Within DFT-LDA, Ge1 Si4 [I-4m2, no. 119] (external pressure of 1 GPa) is found to have a theoretical energy gap of 0.4 eV. Experiment gives Si0.8Ge0.2 (alloy, amorphous) an optical gap of 1.62 eV (film, hydrogenated (a-Si1-xGex:H), glow discharge).

Within LAK, Ag1 Ga1 Mg2 O4 [I-42m, no. 121] is found to have a theoretical energy gap of 1.5 eV.

Within LDA (VWN), metacinnabar (mercury sulfide) is found to have a theoretical energy gap of 0.0 eV. Measurements on HgS (F-43m) find an optical gap of 0.54 eV (film, absorption edge from transmission and reflection).

Within DFT (PBEsol), Al4 B1 Ga1 N6 [Cm, no. 8] is found to have a theoretical energy gap of 3.6 eV.

Within hybrid DFT (HSE06), C2 O1 Rb1 S5 Sc1 [P1, no. 1] is found to have a theoretical energy gap of 2.2 eV.

Within revPBE0, Ag2 S2 Sn1 Te1 [Imm2, no. 44] is found to have a theoretical energy gap of 1.6 eV.

Within HSEsol, Cd2 Pb3 S3 Se2 [Imm2, no. 44] (same cell size and shape as Cd<sub>2</sub>Hg<sub>3</sub>S<sub>3</sub>Se<sub>2</sub>) is found to have a theoretical energy gap of 0.7 eV.

Within r2SCANh, RbZnP [P63/mmc] (on the lattice of KZnP) is found to have a theoretical energy gap of 1.7 eV.

Within hybrid DFT (HSE06), C1b MnRhSb is found to have a theoretical energy gap of 0.0 eV.

ScGaAl2N4 [P-42m] (-3% uniaxial strain along [001]) was studied in hybrid DFT (HSE06), where its theoretical energy gap equals 4.4 eV.

YTlSSe [P-6m2] was studied in hybrid DFT (HSE06), where its theoretical energy gap equals 1.9 eV.

Within PBE0-1/3, Sr2BeN2 [I4/mmm] is found to have a theoretical energy gap of 3.1 eV.

Mg1 S3 Se1 Zn3 [Amm2, no. 38] was studied in r2SCAN+rVV10, where its theoretical energy gap equals 2.5 eV.

Within optB88-vdW, Ca1 Ge1 Pt1 [Imm2, no. 44] (external pressure of 4.5 GPa) is found to have a theoretical energy gap of 0.0 eV.

Within HISS, Hg2 Pb4 Sn1 Te7 [R3m, no. 160] (remark: doubtful: so small a gap may close between the k-points) is found to have a theoretical energy gap of 0.0 eV.

Cl2 Nb1 S2 [C2/m, no. 12] was studied in HSE06+D3(BJ), where its theoretical energy gap equals 2.4 eV. Experimentally, it has a band gap of 1.89 eV (single crystal, 298 K, indirect, optical absorption).